DFT results

Experiment gives CuCNS (Pbca) a volume of 16.53 Å³/atom (diffraction). According to r²SCAN, β-CuCNS [R3m, No. 160] has a volume per atom of 17 Å3/atom.
In the lab, TiO2 (anatase, I41/amd) shows a band gap of 3.2 eV (bulk). According to GW (G0W0 from r2SCAN), TiO2 (titanium dioxide) [P6222, No. 180] has a computed E_g of 5.8 eV.
According to r²SCAN, GdY2Ag3In3 [Amm2] (+0.5% biaxial strain in the (001) plane) has an electronic density of states near the Fermi level (within about 0.2 eV) of 0.410 states/eV per atom, a spin polarization around the Fermi energy of -7.39 % and a maximum local spin moment of 6.871 μ_B.
According to vdW-DF-cx, Y2TiNiSi2 [P-4m2, No. 115] has a computed E_g of 0.0 eV.